Simulation summary

## NaAgS (space group P4/nmm)
PBEsol results
remark: without LO-TO splitting
highest-frequency Γ mode without LO–TO splitting: 251 cm⁻¹

## wurtzite AlP (space group P63mc), -0.8% biaxial strain in the (0001) plane
PET-OMat-S (machine-learned potential) results
cell volume per atom: 20.6 Å³ per atom

## ScZr₃N (space group Pm3̄m)
HSE06 results
density of states within about 0.2 eV of the Fermi energy: 0.746 states/eV per atom

## Ti₆IrBi (space group Pm3̄), under biaxial strain of +1.5% in the (001) plane
r2SCAN results
density of states within about 0.2 eV of the Fermi energy: 1.013 states/eV per atom
energy difference ΔE with respect to the unstrained lattice: 6.073 meV/atom
direction-averaged in-plane stress σip (positive for tension): 3.669 GPa

## Zn₂HfO₄ (space group Cmmm)
PBEsol results
cell volume per atom: 11.8 Å³ per atom

## MnNiPtAl (space group F4̄3m)
MACE-MPA-0 (machine-learned potential) results
remark: doubtful: the cell is unstable against strain in DFT
c11: 173.8 GPa
c12: 181.2 GPa
c44: 96.76 GPa

## D022 VNi₃ (space group I4/mmm)
rev-vdW-DF2 results
calculated band gap Eg: 0.00 eV

## Ru3Zn (space group P-6m2)
r2SCAN results
remark: without LO-TO splitting
highest-frequency Γ mode without LO–TO splitting: 279 cm⁻¹

## Ag₄SnBi (space group P4/mmm)
r2SCAN+SOC results
density of states within about 0.2 eV of the Fermi energy: 0.330 states/eV per atom

## InLaYAl (space group F4̄3m)
PBEsol results
remark: without LO-TO splitting
highest-frequency Γ mode without LO–TO splitting: 209 cm⁻¹

## B₄N₃As (space group P3m1), under biaxial strain of +2.4% in the (0001) plane
PBEsol results
cell volume per atom: 7.7 Å³ per atom

## B2 CoFe (space group Pm3̄m)
TM results
cell volume per atom: 11.1 Å³ per atom
experiment: volume 11.66 Å³/atom (diffraction)

## W2NbSb (space group P42/mmc)
PBEsol results
lowest zone-center optical phonon frequency (negative if imaginary): 84.81 cm⁻¹
basal-plane ρe-ph at room temperature: 19.68 μΩ-cm
c-axis ρe-ph at room temperature: 20.34 μΩ-cm
electron-phonon coupling strength λ: 0.521
electron MFP at room temperature: 5.348 nm

## Cs2LuAgBr6 (space group Fm-3m)
r2SCAN results
hole effective mass (harmonic mean over directions): 0.698 m_e

## TiSiO₄ (titanium orthosilicate) (space group I4̄)
WC results
remark: doubtful
effective mass of electrons: 3.48 m_e

## ScGaN2 (space group C2/m)
PBEsol results
formation energy: -1.06 eV/atom

## RuSn2 (space group I4/mcm), -2% biaxial strain in the (110) plane
r2SCAN results
length of lattice vector a: 6.366 Å
c: 5.652 Å
mass density: 9.822 g/cm³
nearest-neighbor distance averaged over all atoms: 2.763 Å
d_min(Sn–first shell): 2.747 Å
longest Sn bond length in the first coordination shell: 3.502 Å
experiment: unstrained RuSn2 (I4/mcm): a = 6.389, c = 5.693 Å (diffraction)

## VFe₃ (space group Pm3̄m)
EV93 results
remark: doubtful
magnetic moment: 1.19 Bohr magnetons per atom

## Ni5Pb (space group R32)
EAM (force field) results
remark: without LO-TO splitting
highest-frequency Γ mode without LO–TO splitting: 216 cm⁻¹

## CsCl-type TiRu
WC results
density of states within about 0.2 eV of the Fermi energy: 0.255 states/eV per atom
⟨vF⟩: 7.181 10⁵ m/s

## In₂Ga₂AsP₂Sb (space group P2), external pressure of 1 GPa
PBEsol+D3 results
cell volume per atom: 24.9 Å³ per atom

## ZrAuAl (space group F4̄3m), under biaxial strain of +2% in the (001) plane
WC results
cell volume per atom: 20.9 Å³ per atom

## D019 Fe3Sn (space group P63/mmc), -2.4% biaxial strain in the (0001) plane
r2SCAN results
length of lattice vector a: 5.351 Å
c: 4.411 Å
mass density: 8.692 g/cm³
nearest-neighbor distance averaged over all atoms: 2.512 Å
d_min(Sn–first shell): 2.678 Å
longest Sn bond length in the first coordination shell: 2.767 Å
experiment: unstrained Fe3Sn (P63/mmc): a = 5.463, c = 4.355 Å (powder X-ray diffraction)

## Ba₂Sr₂Pd (space group P4/mmm)
LDA results
remark: doubtful: the cell isn't fully relaxed
density of states within about 0.2 eV of the Fermi energy: 0.886 states/eV per atom